First-principles data

GeSiN2O [Cm] was studied in r2SCAN+rVV10, where its volume equals 13 Å³ per atom. Within PET-OMat-S (machine-learned potential), SnNiAg2 [Pmn2_1] is found to have a volume of 17 Å³ per atom. Within r2SCAN+D3(BJ), HfSTe [P-1] is found to have a volume of 27 Å³ per atom. AlLaO3 [C2/m] was studied in GGA-PBEsol, where its volume equals 14 Å³ per atom. When AlLaO3 (Pm-3m) is measured, the volume is 11.11 Å³/atom (diffraction). zinc-blende GaSb [F-43m] was studied in GGA-PBEsol, where its volume equals 29 Å³ per atom. Within GFN1-xTB (tight binding), Si7Ge [Cm] is found to have a volume of 22 Å³ per atom. Within PET-OMat-S (machine-learned potential), Mn2YGeC [Cmcm] is found to have a volume of 14 Å³ per atom. In2TeSe [P3m1] was studied in rev-vdW-DF2, where its volume equals 33 Å³ per atom. Zn2HgTe3 [P3m1] was studied in GGA-PBEsol, where its volume equals 30 Å³ per atom. Within r2SCAN meta-GGA, ZnHgSe2 [R3m] is found to have a volume of 26 Å³ per atom. Within PET-MAD-S 1.6 (machine-learned potential), SiGe [P-6m2] is found to have a volume of 21 Å³ per atom. orthorhombic NiGe [Pnma] was studied in GGA-PBEsol, where its volume equals 13 Å³ per atom. Experimentally, it has a volume of 13.40 Å³/atom (diffraction). PdKCsF6 [F-43m] was studied in GGA-PBEsol, where its volume equals 18 Å³ per atom. Within r2SCAN meta-GGA, Al3GaIn2N6 [P31m] is found to have a volume of 12 Å³ per atom. Zn5S3Se2 [C2] was studied in Stillinger-Weber (force field), where its volume equals 21 Å³ per atom. Zn4Se2STe [Pm] was studied in PET-MAD-S 1.6 (machine-learned potential), where its volume equals 23 Å³ per atom.